Computed values

crystal, space group, system, functional, remark, result, experimental value
AlGaW6, No. 200, +2.4% [110] uniaxial strain, DFT (PBEsol), -, crystal density 16.21 g/cc; ⟨dNN⟩ 2.551 angstrom; shortest Ga–neighbor distance in the first coordination shell 2.756 angstrom; longest Ga bond length in the first coordination shell 2.823 angstrom; average strain perpendicular to the loading direction -0.674 %, -
ReWSe4, No. 6, -, PBE+D3(BJ), -, crystal density 9.412 g/cc; ⟨dNN⟩ 2.522 angstrom; lattice constant a 5.890 angstrom; unit-cell edge length b 3.228 angstrom; lattice parameter c 12.81 angstrom; lattice parameter β (conventional cell) 96.33 degrees, -
SnMgSb2, No. 46, -, DFT (PBE), -, crystal density 5.809 g/cc; ⟨dNN⟩ 2.989 angstrom; lattice constant a 6.266 angstrom; unit-cell edge length b 8.374 angstrom; lattice parameter c 8.423 angstrom; average distance from the Sb site to the atoms in its nearest-neighbour shell 3.058 angstrom, -
AlGaSc2O6, No. 146, -, DFT (PBE), -, crystal density 4.446 g/cc; ⟨dNN⟩ 1.955 angstrom; lattice constant a 5.170 angstrom; lattice parameter c 13.68 angstrom; average Ga-site bond length (3 nearest neighbors) 1.954 angstrom, -
AlBAs2, No. 38, -, rVV10, -, crystal density 3.388 g/cc; ⟨dNN⟩ 2.101 angstrom; lattice constant a 7.486 angstrom; unit-cell edge length b 3.702 angstrom; lattice parameter c 19.91 angstrom; average distance from the As site to the atoms in its nearest-neighbour shell 2.102 angstrom, -
Zn3CdO4, Cmm2, -, rev-vdW-DF2, -, crystal density 7.004 g/cc; ⟨dNN⟩ 2.186 angstrom; lattice constant a 5.553 angstrom; unit-cell edge length b 6.050 angstrom; lattice parameter c 5.258 angstrom; average Cd-site bond length (2 nearest neighbors) 2.285 angstrom, -
ZnCdO2, No. 166, -, DFT (PBE), -, crystal density 7.332 g/cc; ⟨dNN⟩ 2.242 angstrom; lattice constant a 3.212 angstrom; lattice parameter c 15.96 angstrom; minimum distance from Cd to any other atom 2.372 angstrom, -
Mo2Hf2S3Te5, No. 6, -, r2SCAN+D3(BJ), -, crystal density 7.061 g/cc; ⟨dNN⟩ 2.603 angstrom; lattice constant a 6.068 angstrom; unit-cell edge length b 3.546 angstrom; lattice parameter c 14.04 angstrom; lattice parameter β (conventional cell) 92.55 degrees, -
AlInNAs, No. 160, -, DFT (PBEsol), -, crystal density 5.131 g/cc; ⟨dNN⟩ 2.097 angstrom; lattice constant a 3.755 angstrom; lattice parameter c 18.34 angstrom; average distance from the Al site to the atoms in its nearest-neighbour shell 1.871 angstrom, -
Si3As4, No. 176, -, DFT (PBE), -, crystal density 3.568 g/cc; ⟨dNN⟩ 2.407 angstrom; lattice constant a 10.23 angstrom; lattice parameter c 3.946 angstrom; average As-site bond length (3 nearest neighbors) 2.419 angstrom, -
PbIn6Au2, No. 164, -, DFT (PBEsol), -, crystal density 9.228 g/cc; ⟨dNN⟩ 2.881 angstrom; lattice constant a 4.667 angstrom; lattice parameter c 24.61 angstrom; average Pb-site bond length (8 nearest neighbors) 3.155 angstrom, -
Al2Cd4AgIr, No. 160, pressurized to 15 GPa, DFT (PBEsol), -, crystal density 10.62 g/cc; ⟨dNN⟩ 2.689 angstrom; shortest Ag–neighbor distance in the first coordination shell 2.719 angstrom; longest Ag bond length in the first coordination shell 2.783 angstrom; relative change in volume ΔV/V0 -18.63 %, -
tetragonal perovskite ZrSrO3, -, -, DFT (PBEsol), -, crystal density 5.481 g/cc; ⟨dNN⟩ 2.187 angstrom; lattice constant a 5.744 angstrom; lattice parameter c 8.332 angstrom; minimum distance from Zr to any other atom 2.083 angstrom, "density = 5.3 g/cm³ (tetragonal perovskite, 1173 K, theoretical density), a = 5.85, c = 8.295 Å (tetragonal, high-temperature form, above 900 C)"
GaBiO3, No. 12, -, DFT (PBEsol), -, crystal density 7.561 g/cc; ⟨dNN⟩ 1.938 angstrom; lattice constant a 13.77 angstrom; unit-cell edge length b 3.343 angstrom; lattice parameter c 6.283 angstrom; lattice parameter β (conventional cell) 97.05 degrees, -
Sn2Rb2O3, No. 166, -, DFT (PBE), -, crystal density 4.398 g/cc; ⟨dNN⟩ 2.380 angstrom; lattice constant a 6.238 angstrom; lattice parameter c 15.34 angstrom; average Rb-site bond length (6 nearest neighbors) 3.123 angstrom, "a = 6.086, c = 15.101 Å (diffraction)"
NiIrW2, No. 47, -, DFT (PBE), -, crystal density 17.85 g/cc; ⟨dNN⟩ 2.669 angstrom; lattice constant a 2.736 angstrom; unit-cell edge length b 3.904 angstrom; lattice parameter c 5.387 angstrom; average Ir-site bond length (12 nearest neighbors) 2.738 angstrom, -
Hf3GeO8, No. 47, -, DFT (PBEsol), -, crystal density 9.959 g/cc; ⟨dNN⟩ 2.123 angstrom; lattice constant a 3.510 angstrom; unit-cell edge length b 4.973 angstrom; lattice parameter c 7.032 angstrom; average Ge-site bond length (8 nearest neighbors) 2.104 angstrom, -
ZnK2H2Br2, No. 123, -, r2SCAN+D3(BJ), -, crystal density 3.153 g/cc; ⟨dNN⟩ 2.459 angstrom; lattice constant a 4.218 angstrom; lattice parameter c 9.040 angstrom; average Zn-site bond length (4 nearest neighbors) 2.109 angstrom, -
NbAlPbLaO6, No. 216, "(001) biaxial strain, ε = -4.5%", r2SCAN meta-GGA, -, crystal density 8.073 g/cc; ⟨dNN⟩ 2.028 angstrom; shortest Al–neighbor distance in the first coordination shell 1.797 angstrom; longest Al bond length in the first coordination shell 2.024 angstrom; out-of-plane strain normal to (001) 4.866 %, -
In4As3Sb, No. 8, -, DFT (PBEsol), -, crystal density 5.614 g/cc; ⟨dNN⟩ 2.661 angstrom; lattice constant a 16.25 angstrom; unit-cell edge length b 4.377 angstrom; lattice parameter c 7.572 angstrom; lattice parameter β (conventional cell) 117.7 degrees, -
TaLuS2, No. 166, -, DFT (PBE), -, crystal density 9.940 g/cc; ⟨dNN⟩ 2.576 angstrom; lattice constant a 3.737 angstrom; lattice parameter c 17.41 angstrom; average Lu-site bond length (6 nearest neighbors) 2.649 angstrom, -
β-HgS, -, -, DFT (PBE), -, crystal density 7.134 g/cc; ⟨dNN⟩ 2.601 angstrom; lattice constant a 6.006 angstrom; average Hg-site bond length (4 nearest neighbors) 2.601 angstrom, "density = 7.73 g/cm³ (β (black), powder), a = 5.903 Å (metacinnabar)"
SnCdLi2Se4, No. 121, -, DFT (PBEsol), -, crystal density 4.549 g/cc; ⟨dNN⟩ 2.530 angstrom; lattice constant a 5.894 angstrom; lattice parameter c 11.79 angstrom; average Li-site bond length (4 nearest neighbors) 2.507 angstrom, SnCdLi2Se4 (orthorhombic): density = 4.511 g/cm³ (calculated from X-ray cell)
Sc2GaYN4, Imm2, -, DFT (PBEsol), -, crystal density 5.380 g/cc; ⟨dNN⟩ 2.136 angstrom; lattice constant a 4.576 angstrom; unit-cell edge length b 4.604 angstrom; lattice parameter c 17.85 angstrom; average Y-site bond length (6 nearest neighbors) 2.321 angstrom, -
NbTaAg2S6, No. 26, -, DFT (PBE), -, crystal density 4.875 g/cc; ⟨dNN⟩ 2.390 angstrom; lattice constant a 3.541 angstrom; unit-cell edge length b 12.57 angstrom; lattice parameter c 10.44 angstrom; average Ag-site bond length (4 nearest neighbors) 2.536 angstrom, -
Fe3NiO6, No. 146, -, DFT (PBEsol), doubtful, crystal density 6.232 g/cc; ⟨dNN⟩ 1.872 angstrom; lattice constant a 4.767 angstrom; lattice parameter c 13.09 angstrom; average Ni-site bond length (6 nearest neighbors) 1.968 angstrom, -
NaAuTe4, No. 13, -, DFT (PBEsol), -, crystal density 6.581 g/cc; ⟨dNN⟩ 2.745 angstrom; lattice constant a 9.579 angstrom; unit-cell edge length b 4.427 angstrom; lattice parameter c 10.07 angstrom; lattice parameter β (conventional cell) 120.3 degrees, -
Zn5CdSe6, No. 156, -, DFT (PBE), -, crystal density 5.148 g/cc; ⟨dNN⟩ 2.498 angstrom; lattice constant a 4.095 angstrom; lattice parameter c 20.28 angstrom; average Se-site bond length (4 nearest neighbors) 2.519 angstrom, -
Y3GeF5, No. 189, -, DFT (PBEsol), -, crystal density 4.651 g/cc; ⟨dNN⟩ 2.289 angstrom; lattice constant a 6.853 angstrom; lattice parameter c 3.812 angstrom; average Ge-site bond length (6 nearest neighbors) 2.941 angstrom, -
TiGe2O6, No. 5, -, DFT (PBEsol), -, crystal density 3.498 g/cc; lattice constant a 9.531 angstrom; unit-cell edge length b 4.983 angstrom; lattice parameter c 5.781 angstrom; lattice parameter β (conventional cell) 91.50 degrees, -
Al3In2Sc3N8, No. 8, ordered Cm structure with 50% unlike-atom pairs, DFT (PBEsol), -, crystal density 5.471 g/cc; ⟨dNN⟩ 2.089 angstrom; lattice constant a 9.785 angstrom; unit-cell edge length b 4.447 angstrom; lattice parameter c 8.673 angstrom; lattice parameter β (conventional cell) 116.3 degrees, -
AlTlAs2, No. 123, -, DFT (PBEsol), -, crystal density 7.474 g/cc; ⟨dNN⟩ 2.789 angstrom; lattice constant a 3.504 angstrom; lattice parameter c 6.898 angstrom; average Al-site bond length (8 nearest neighbors) 2.784 angstrom, -